ordered YTe$_{0.5}$Se$_{0.5}$ (110) surface in P4mm, No. 99, 14.5 Å thick film
functional: HSE06
remark: doubtful: it includes the strain energy of another functional's geometry
surface formation energy: 0.35 J/m^2

A15 Mo (001) surface, 3.1 Å thick film
functional: PET-MAD-S 1.6 (machine-learned potential)
surface formation energy: 3.07 J/m^2
experiment: Mo (Im-3m): mean surface energy = 3 J/m²

TiTcCoSn (110) surface in F$\bar{4}$3m, No. 216, 4.3 Å thick film
functional: MACE-MPA-0 (machine-learned potential)
surface formation energy: 1.66 J/m^2

BaAg$_2$GaSn (100) surface in P4/nmm, No. 129, 7.1 Å thick film
functional: vdW-DF3-opt2
remark: doubtful: it includes the strain energy of another functional's geometry
surface formation energy: 0.79 J/m^2

Rb$_2$TaCl$_6$ (111) surface in Fm$\bar{3}$m, No. 225, 5.7 Å thick film
functional: LDA
remark: doubtful: it includes the strain energy of another functional's geometry
surface formation energy: 0.19 J/m^2

Ti$_2$Ta$_2$Zn (100) surface in Fmmm, No. 69, 3.5 Å thick film
functional: LDA
remark: doubtful: it includes the strain energy of another functional's geometry
surface formation energy: 2.58 J/m^2

Ag$_3$Cu (10$\bar{1}$0) surface in R$\bar{3}$m, No. 166, 8.1 Å thick film
functional: EAM (force field)
surface formation energy: 0.99 J/m^2

IrPdGe2 in Pmn21, (010) surface, 11.1 Å film
functional: optB88-vdW
remark: doubtful: it includes the strain energy of another functional's geometry
surface formation energy: 1.83 J/m^2